DFT results

When rhombohedral In2O3 is calculated with HSE06@PBE, the calculated Eg (direct) is 2.695 eV. When In2O3 (Ia-3) is measured, the optical gap is 3.7 eV (roughly, the onset of strong absorption, above a weak onset, at an unstated temperature). We ran PET-MAD-S 1.6 (machine-learned potential) on a 2D slab of TaMo3SeTe7 (remark: doubtful: it includes the strain energy of another functional's geometry) and found that its E_f is -0.32 eV/atom. We ran DFT (LDA) on ordered Sr0.5Ca0.5O (R-3m) (+1.2% uniaxial deformation along [0001]) (remark: doubtful: the differences between the cells may be largely numerical noise or rounding) and found that its effective mass of electrons is 0.53 m₀. We ran SevenNet-l3i5 (machine-learned potential) on ordered AlP0.5As0.5 (R3m) and found that its modulus of rigidity (Hill average) is 35.63 GPa, its isotropic Young's modulus in the Voigt–Reuss–Hill (VRH) scheme is 92.69 GPa, its elastic stiffness c11 is 137.1 GPa, its elastic stiffness c12 is 56.75 GPa, its elastic stiffness c13 is 43.52 GPa and its elastic stiffness c33 is 136.1 GPa. We ran revPBE+D3 on ordered GaAs0.5P0.5 (Cm) (+1% uniaxial deformation along [001]) and found that its mh* (harmonic average over directions) is 0.194 m₀. When ordered InP0.5As0.5 (Pmn2_1) is calculated with DFT-PBEsol, the energy difference ΔE with respect to the I-42d ordered configuration is 0.988 meV atom⁻¹. When Hf2Mo2C3 (R3m) is calculated with DFT-PBE, the E_f is -0.44 eV/atom. We ran DFT-PBE on CaPbTi2O6 (P4mm) (pressurized to 2.5 GPa) and found that its mh* (harmonic average over directions) is 0.817 m₀.